Q: What does DFT (PBE) give for a two-dimensional (2D) nanosheet of copper(I) bromide (CuBr)?
A: The ionization potential is 5.25 eV.

Q: What does HSE06 hybrid DFT give for YbMg2SbBi in P3m1 (-1.5% uniaxial strain along [0001]) (remark: 4f levels left out)?
A: The calculated min. direct gap is 1.398 eV.

Q: What does PET-OMat-S (machine-learned potential) give for rhombohedral FeMgO3 in R-3?
A: The mean atomic volume is 10.4 Å^3/atom.

Task: estimate the CHGNet 0.3.0 (machine-learned potential) result for tetragonal CdSe2Zn in P-4m2.
Answer: mean atomic volume 26.6 Å^3/atom

Q: What does DFT (PBE) give for orthorhombic Na2SrV4 in Ima2?
A: The a-axis lattice constant is 12.46 angstrom, the length of lattice vector b is 17.82 angstrom and the length of lattice vector c is 6.644 angstrom.

Task: estimate the CHGNet 0.3.0 (machine-learned potential) result for wüstite (iron(II) oxide) (+3% uniaxial strain along [111]).
Answer: strain-induced change in total energy 1.634 meV/atom and uniaxial stress σ (positive in tension) 1.985 GPa

Q: What does SevenNet-l3i5 (machine-learned potential) give for CuZnO2 in P3m1?
A: The lowest zone-center optical phonon frequency (negative if imaginary) is 32.73 1/cm.

Q: What does TPSS give for trigonal Al2AsInP2 in P3m1?
A: The hole effective mass (harmonic mean over directions) is 0.272 mₑ.

Q: What does DFT (PBE) give for LiCo4PBi2 in P4/mmm (remark: doubtful)?
A: The maximum local spin moment is 0.019 Bohr magnetons.

Q: What does DFT (PBE) give for tetragonal cadmium indium selenide (CdIn2Se4) in I-42m (at 4.5 GPa)?
A: The a-axis lattice constant is 5.706 angstrom, the length of lattice vector c is 11.44 angstrom, the ρ is 5.867 g/cc, the average nearest-neighbor distance is 2.603 angstrom, the minimum first-shell distance around In is 2.597 angstrom and the maximum first-shell bond length around indium is 2.597 angstrom.
In experiments on CdIn2Se4 (tetragonal pseudocubic, P-42m) at ambient pressure, the density is 5.54 g/cm³.

Task: estimate the DFT (PBE) result for cubic tungsten trioxide (-3% biaxial strain in the (110) plane, other dimensions held).
Answer: strain-induced change in total energy 48.15 meV/atom and mean in-plane normal stress in the tension-positive convention -19.11 GPa

Q: What does PET-OMAD-S+D3(BJ) (machine-learned potential) give for monoclinic HfS8Sn2Zr in Pm (+1% biaxial strain in the (001) plane)?
A: The strain-induced change in total energy is 1.396 meV/atom and the mean in-plane normal stress in the tension-positive convention is 1.047 GPa.

Q: What does r2SCAN meta-GGA give for hexagonal AlO6ScY2 in P-6m2 (at 6 GPa)?
A: The calculated band gap is 3.76 eV.

Task: estimate the r2SCAN meta-GGA result for R-phase bismuth ferrite (at 4 GPa).
Answer: maximum local spin moment 3.941 Bohr magnetons
In experiments on BiFeO3 (perovskite, R3c) at ambient pressure, the ordered moment is 3.7 μB (for Fe, neutron diffraction).

Task: estimate the MACE-MPA-0+D3(BJ) (machine-learned potential) result for trigonal Mo2S7SeW2 in P3m1 (-1.5% biaxial strain in the (0001) plane, other dimensions held).
Answer: strain-induced change in total energy 8.727 meV/atom and mean in-plane normal stress in the tension-positive convention -5.386 GPa

Q: What does DFT (PBE) give for tetragonal Hf2O6PbSr in P4/mmm (at 3 GPa) (remark: without LO-TO splitting)?
A: The highest-frequency Γ mode without LO–TO splitting is 780 1/cm.

Task: estimate the DFT (PBE) result for rhombohedral AuMn2NiSb2 in R3m.
Answer: enthalpy of formation -0.09 eV/atom

Task: estimate the DFT-LDA result for Cu6FeGeS8 in F-43m (at 10 GPa).
Answer: near-Fermi-level density of states (DOS, window half-width ≈ 0.4 eV) 0.533 states/eV per atom and spin polarization around the Fermi energy 1.42 %

Q: What does DFT (PBEsol) give for cubic BaBiNaNbO6 in F-43m (at 8 GPa)?
A: The mean atomic volume is 13.8 Å^3/atom.

Task: estimate the DFT-LDA result for trigonal InN2Y in P3m1 (remark: doubtful: it includes the strain energy of another functional's geometry).
Answer: enthalpy of formation -1.07 eV/atom

Task: estimate the DFT-LDA result for tetragonal manganese gallium selenide (MnGa2Se4) in I-42m (-2.4% biaxial strain in the (001) plane, other dimensions held).
Answer: net spin moment 0.00 μ_B/atom

Q: What does r2SCAN meta-GGA give for Ti2S3O in Amm2?
A: The electronic DOS g(E_F) is 0.064 states/eV per atom.

Q: What does GFN1-xTB (tight binding) give for Sn2Si3Ge5 in I-4m2?
A: The C44 is 32.97 GPa, the Poisson's ratio from the Hill-averaged bulk and shear moduli is 0.319, the Vickers hardness (empirical model) is 4.481 GPa, the longitudinal acoustic velocity (polycrystalline average) is 4.939 km/s, the polycrystalline shear wave velocity is 2.545 km/s and the Debye temperature from elastic constants is 290.9 K.

Q: What does PW91 give for trigonal As2GaSc in P3m1?
A: The calculated min. direct gap is 0.737 eV.

Q: What does r2SCAN meta-GGA give for monoclinic As2Mn3P2W in Pm?
A: The near-Fermi-level density of states (DOS, window half-width ≈ 0.2 eV) is 0.410 states/eV per atom, the spin polarization around the Fermi energy is 0.36 % and the maximum local spin moment is 2.551 Bohr magnetons.

Q: What does DFT-LDA give for a two-dimensional (2D) nanosheet of SeTaTe (+2.4% uniaxial strain in its plane, at right angles to a shortest lattice vector)?
A: The electron work function is 5.37 eV.

Task: estimate the r2SCAN+SOC result for rock-salt scandium arsenide in Fm-3m.
Answer: mean atomic volume 20.5 Å^3/atom
As measured, it has a volume of 20.39 Å³/atom (diffraction).

Task: estimate the GFN1-xTB (tight binding) result for trigonal MoS2Se2W in P3m1 (-2% uniaxial strain along [11-20]).
Answer: mean atomic volume 18.0 Å^3/atom

Task: estimate the revPBE result for hexagonal AlBe3 in P-6m2.
Answer: near-Fermi-level density of states (DOS, window half-width ≈ 0.2 eV) 0.295 states/eV per atom and average electron speed at the Fermi level 8.608 10⁵ m/s

Q: What does DFT (PBEsol) give for monoclinic MgTe3Zn2 in Cm (+1% uniaxial strain along [100])?
A: The mean atomic volume is 29.8 Å^3/atom.

Task: estimate the PBE0@PBE result for a sheet of In8Te4Se3S (+1.5% biaxial strain in its plane).
Answer: calculated band gap 2.45 eV

Q: What does DFT (PBEsol) give for orthorhombic NbW5 in Cmmm (at 3 GPa)?
A: The a-axis lattice constant is 3.158 angstrom, the length of lattice vector b is 4.469 angstrom, the length of lattice vector c is 13.43 angstrom, the ρ is 17.73 g/cc and the average nearest-neighbor distance is 2.718 angstrom.